AgCuO2 in C2/m by PBEsol -> a-axis length 6.220 Å, lattice constant b 2.792 Å, cell parameter along the c axis 5.801 Å, mass density 7.118 g/cm^3, mean NN distance 1.922 Å, angle β between the conventional lattice vectors a and c 109.6 degrees [measured: a = 6.076, b = 2.809, c = 5.873 Å (neutron powder diffraction, on the paper's own axes)]
Mg2SiO4 in P-3m1, -2.4% uniaxial strain along [1-100] by r²SCAN -> a-axis length 5.848 Å, cell parameter along the c axis 4.790 Å, mass density 3.239 g/cm^3, mean NN distance 1.760 Å, shortest O–X distance (X in the first shell) 1.615 Å, maximum distance from O to its first-shell neighbors 1.653 Å [measured: unstrained Mg2SiO4 (forsterite, Pnma): density 3.22 g/cm³ (specific gravity)]
chalcopyrite AIS in I4̄2d, under biaxial strain of -1.5% in the (001) plane by r²SCAN -> a-axis length 5.804 Å, cell parameter along the c axis 11.59 Å, mass density 4.881 g/cm^3, mean NN distance 2.495 Å, shortest S–X distance (X in the first shell) 2.477 Å, maximum distance from S to its first-shell neighbors 2.547 Å [measured: unstrained AgInS2 (chalcopyrite, I-42d): a = 5.828, c = 11.19 Å (298 K, low-temperature form), density 5 g/cm³ (X-ray)]
silicon carbide (SiC) in P4₂/mnm, under biaxial strain of +0.8% in the (001) plane by r²SCAN -> a-axis length 5.330 Å, cell parameter along the c axis 3.068 Å, mass density 3.056 g/cm^3, mean NN distance 1.864 Å, shortest Si–X distance (X in the first shell) 1.864 Å, maximum distance from Si to its first-shell neighbors 1.916 Å [measured: unstrained SiC (phase not stated): density 3.18 g/cm³ (fibre)]
TiNbVW in F-43m by r²SCAN -> a-axis length 6.335 Å, mass density 9.811 g/cm^3, mean NN distance 2.743 Å, shortest W–X distance (X in the first shell) 2.743 Å, maximum distance from W to its first-shell neighbors 2.743 Å
Li₂Ga₂Se₃Te in C2, under biaxial strain of +2% in the (010) plane by r²SCAN -> a-axis length 12.74 Å, lattice constant b 5.813 Å, cell parameter along the c axis 6.184 Å, mass density 4.240 g/cm^3, mean NN distance 2.488 Å, shortest Li–X distance (X in the first shell) 2.561 Å
HgCd₃S₂Te₂ in P3m1 by r²SCAN -> a-axis length 4.397 Å, cell parameter along the c axis 14.43 Å, mass density 5.892 g/cm^3, mean NN distance 2.629 Å
Mn₂FeAl in F4̄3m by r²SCAN -> a-axis length 5.980 Å, mass density 5.985 g/cm^3, mean NN distance 2.589 Å
HfZrSe2Te2 in P-3m1 by r2SCAN+rVV10 -> a-axis length 3.847 Å, cell parameter along the c axis 13.09 Å, mass density 6.760 g/cm^3, mean NN distance 2.787 Å
MgCd₃S₂Se₂ in R3m by r²SCAN -> a-axis length 4.206 Å, cell parameter along the c axis 41.37 Å, mass density 4.587 g/cm^3, mean NN distance 2.563 Å, shortest S–X distance (X in the first shell) 2.520 Å, maximum distance from S to its first-shell neighbors 2.562 Å
Ag₂ZnSiSSe₃ in Cm by HSE06 -> a-axis length 7.744 Å, lattice constant b 7.860 Å, cell parameter along the c axis 7.282 Å, mass density 5.099 g/cm^3, mean NN distance 2.332 Å, angle β between the conventional lattice vectors a and c 121.8 degrees
GaAl₃N₃As in Pm, uniaxial strain ε = +1.6% along [100] by r²SCAN -> a-axis length 5.454 Å, lattice constant b 3.314 Å, cell parameter along the c axis 5.867 Å, mass density 4.190 g/cm^3, mean NN distance 1.971 Å, shortest N–X distance (X in the first shell) 1.863 Å
Sr2IrPtN2 in Pmmm by r²SCAN -> a-axis length 3.755 Å, lattice constant b 3.823 Å, cell parameter along the c axis 7.804 Å, mass density 8.753 g/cm^3, mean NN distance 2.168 Å, average distance from N to its 2 nearest neighbors 1.894 Å
lithium orthovanadate (Li₃VO₄) in I4̄2m by r²SCAN -> a-axis length 4.416 Å, cell parameter along the c axis 8.606 Å, mass density 2.687 g/cm^3, mean NN distance 1.808 Å
2H-molybdenum ditelluride, uniaxial strain ε = -0.5% along [112̄0] by r2SCAN+rVV10 -> a-axis length 3.545 Å, cell parameter along the c axis 14.22 Å, mass density 7.559 g/cm^3, mean NN distance 2.721 Å, shortest Mo–X distance (X in the first shell) 2.721 Å, maximum distance from Mo to its first-shell neighbors 2.725 Å [measured: unstrained MoTe2 (2H hexagonal, P63/mmc): a = 3.519, c = 13.963 Å (powder, 300 K, X-ray pair distribution function refinement); unstrained MoTe2 (P63/mmc): density 7.7 g/cm³]
ZrWCoSi2 in I-4m2, +1.5% biaxial strain in the (110) plane by r²SCAN -> a-axis length 3.752 Å, cell parameter along the c axis 11.04 Å, mass density 8.340 g/cm^3, mean NN distance 2.495 Å, shortest Zr–X distance (X in the first shell) 2.871 Å, maximum distance from Zr to its first-shell neighbors 2.930 Å